Calculated properties

compound  symmetry  system  theory  result  expt.
rutile SnO2  -  pressurized to 6 GPa  PBEsol  C13 168.8 GPa; C33 437.6 GPa; C44 93.40 GPa; νH 0.328  SnO2 (P42/mnm) at ambient pressure: C13 = 155.5 GPa (single crystal), C44 = 103.1 GPa (single crystal, 300 K), Poisson's ratio = 0.29 (298 K); SnO2 (cassiterite (rutile structure), P42/mnm) at ambient pressure: C33 = 449.6 GPa (298 K)
C2 Hf1 Si1  P3m1  -  rSCAN  C13 128.9 GPa; C33 261.6 GPa; C44 51.42 GPa; νH 0.323; speed of sound (longitudinal, polycrystalline) 6.050 km s⁻¹; polycrystalline transverse sound velocity 3.094 km s⁻¹  -
S1 Te1 Zn2  R3m  uniaxially strained by -1.5% along [0001]  PBEsol  C13 39.39 GPa; C33 116.4 GPa; C44 23.87 GPa; E_strained − E_unstrained 1.867 meV per atom; applied uniaxial stress (σ > 0 for tension) -1.445 GPa; νH 0.309  -
N2 V1 W1  P-6m2  -  PBEsol  C13 192.4 GPa; C33 852.2 GPa; C44 203.9 GPa; νH 0.235; speed of sound (longitudinal, polycrystalline) 7.719 km s⁻¹; polycrystalline transverse sound velocity 4.541 km s⁻¹  -